DFT results

vdW-DF2 predicts that a Ta<sub>Mo</sub> center (site 1 of 2) in alpha-NiMoO<sub>4</sub> (1 in every 4 substituted) has a calculated widest band gap in the vicinity of the Fermi level of 0.718 eV and a calculated HOMO-LUMO energy gap ΔE<sub>HL</sub> of 0.000 eV. Experimentally, undoped NiMoO4 (monoclinic alpha-NiMoO4, C2/m) has a band gap of 2.35 eV (powder, UV-Vis absorption).
SevenNet-l3i5 (machine-learned potential) gives In substituting for Mg (site 2 of 3) in Mg3HgZn2S6 [Cm] (1 in 9) an energy of substitution of 1.9 eV.
DFT-PBEsol gives the scheelite-type LiBiF<sub>4</sub>(101) surface (9.6-Å-thick slab) a surface formation energy of 0.6 J/m^2.
DFT-PBEsol predicts that a neutral Mn-on-Ni antisite (site 1 of 2) in MnNi6Zn [P-6m2] (24-atom cell) has an average nearest-neighbor outward relaxation at the defect site of 0.013 Å and a largest displacement of a host atom of 0.070 Å.